Simulation summary

LaFeNi4 [P-6m2], +2.25% biaxial strain in the (0001) plane by PBEsol -> density of states within about 0.2 eV of the Fermi level 1.011 states/eV per atom, spin polarisation near the Fermi level -52.74 %, largest spin moment on one atom 2.587 μB, energy relative to the unstrained cell 8.545 meV/atom, mean in-plane stress, positive in tension 4.590 GPa; vs experiment: unstrained LaFeNi4 (alloy, P6/mmm): ordered moment = 2.11 μB (for Fe, 20 K, neutron powder diffraction)
rutile TiO2 [P42/mnm], -0.75% biaxial strain in the (001) plane by GFN1-xTB (tight binding) -> volume 9 Å³/atom; vs experiment: unstrained TiO2 (P42/mnm): volume = 10.41 Å³/atom (diffraction)
wurtzite MgO [#186] by PBE -> lattice constant a 3.312 Å, lattice constant c 5.112 Å, density 2.756 g/cm³, mean distance to the nearest neighbour 1.990 Å, shortest distance from Mg to another atom 1.990 Å; vs experiment: MgO (periclase, Fm-3m): density = 3.6 g/cm³ (specific gravity)
monoclinic ordered Hf₀.₂₅Zr₀.₂₅Ti₀.₅O₂ [#8], under uniaxial strain of -2% in the [010] direction by PBEsol -> computed band gap 3.4 eV
wurtzite ZnTe [#186] by PBE -> volume 30 Å³/atom; vs experiment: volume = 27.59 Å³/atom (diffraction)
monoclinic Ga₃PAsSb [#8] by GW (G0W0@PBE) -> computed smallest direct gap 0.933 eV
cubic TaBaO₃ [#221], (111) in-plane biaxial strain of +3% by PW91 -> computed band gap 0.0 eV
tetragonal PtO by r2SCAN -> density 13.52 g/cm³, lattice constant a 3.130 Å, mean distance from the Pt site to its 4 nearest neighbours 2.049 Å; vs experiment: density = 14.1 g/cm³, a = 3.05, c = 5.35 Å (PtS type)
rhombohedral NiS [#166] by PBE -> volume 13 Å³/atom; vs experiment: NiS (R3m): volume = 13.96 Å³/atom (diffraction)
NaTl-type LiCd [Fd-3m] by PBEsol -> volume 18 Å³/atom
rhombohedral ordered In₀.₄Ga₀.₆As [#160], (0001) in-plane biaxial strain of +0.75% by PBEsol -> energy relative to the unstrained cell 1.131 meV/atom, mean in-plane stress, positive in tension 0.961 GPa
triclinic PbNa₄O₄ [#2] by PBE+D3(BJ) -> computed smallest direct gap 1.458 eV
Ru2PtNiGe4 [Pm], -1% uniaxial strain along [100] by MACE-MPA-0 (machine-learned potential) -> volume 15 Å³/atom
trigonal ordered W₀.₇₅Mo₀.₂₅S₀.₅Se₁.₅ [#156], (0001) in-plane biaxial strain of +0.8% by LDA -> mean electron effective mass 0.71 m_e
Pb2ZrTiO6 [P4mm], -1.2% biaxial strain in the (001) plane by PET-OMat-S (machine-learned potential) -> lowest optical phonon at the zone centre (negative if imaginary) 34.42 cm⁻¹
orthorhombic SnO [#31], (010) in-plane biaxial strain of -2% by r2SCAN+rVV10 -> longest distance from Sn to its first shell of neighbours 2.124 Å, strain normal to the (010) plane 0.610 %
cubic HfO2 [Fm-3m] by HSE06@PBE -> computed band gap 5.6 eV; vs experiment: HfO2 (P21/c): band gap = 5.9 eV
wurtzite MgTe [P63mc], -4.5% biaxial strain in the (0001) plane by PBEsol -> lowest optical phonon at the zone centre (negative if imaginary) 29.29 cm⁻¹, mean electronic relative permittivity 5.687, long-wavelength refractive index (mean over directions) 2.385, birefringence (extraordinary less ordinary index) 0.036
monoclinic CaCdMg₂Se₄ [#8], (001) in-plane biaxial strain of +1% by r2SCAN -> volume 29 Å³/atom
orthorhombic GdOI [#70] by PBE+U -> formation energy -2.5 eV/atom
FeCoPdNi [Pmmm] by PBEsol -> net magnetic moment 1.4 μB/atom; vs experiment: FeCoPdNi (alloy, Fm-3m): saturation moment per atom = 1.453 μB (50 K, isothermal magnetization)
B2 AgMg, (001) in-plane biaxial strain of -1.5% by PBE (remark: without LO-TO splitting) -> highest zone-center phonon frequency 203 cm-1
Al2PAs [P-4m2] by PBE+D4 -> shear modulus (Hill average) 43.72 GPa, Young's modulus (Hill average) 111.2 GPa, elastic constant C11 149.0 GPa, elastic constant C12 33.44 GPa, elastic constant C13 61.64 GPa
cubic CuLa [#221] by PBEsol -> density of states within about 0.2 eV of the Fermi level 1.046 states/eV per atom, mean Fermi velocity 4.616 10⁵ m/s, shear modulus (Hill average) 18.38 GPa, Young's modulus (Hill average) 49.96 GPa, elastic constant C11 77.12 GPa, elastic constant C12 50.16 GPa
HgZnS2 [P3m1], +1.6% biaxial strain in the (0001) plane by LDA -> lattice constant a 3.974 Å, lattice constant c 25.74 Å, density 6.230 g/cm³, mean distance to the nearest neighbour 2.374 Å, shortest distance from Hg to its first shell of neighbours 2.486 Å, longest distance from Hg to its first shell of neighbours 2.506 Å
orthorhombic TiGe₃O₈ [#71] by PBE -> lowest optical phonon at the zone centre (negative if imaginary) 91.94 cm⁻¹, mean electronic relative permittivity 5.328
monoclinic Al₃Ga₂Sc₂N₇ [#8], (001) in-plane biaxial strain of -3.6% by revPBE -> computed band gap 2.0 eV
monoclinic ordered Zn₁.₅Mg₁.₅N₂ [#10] by PBE -> lowest optical phonon at the zone centre (negative if imaginary) 41.62 cm⁻¹
SrFe2P2 [I4/mmm] by rSCAN (remark: doubtful: it includes the strain energy of another functional's geometry) -> formation energy -0.7 eV/atom
rhombohedral CrTiCSi [#160], under uniaxial strain of -1.5% in the [0001] direction by rSCAN -> density of states within about 0.2 eV of the Fermi level 0.864 states/eV per atom, mean Fermi velocity 2.387 10⁵ m/s
cubic InCdGe [#216] by r2SCAN -> formation energy 0.1 eV/atom
HfTe2, sheet, +3% biaxial strain in its plane by PBEsol (remark: doubtful: the gap is so narrow that the bands may be crossed or inverted) -> computed band gap 0.0 eV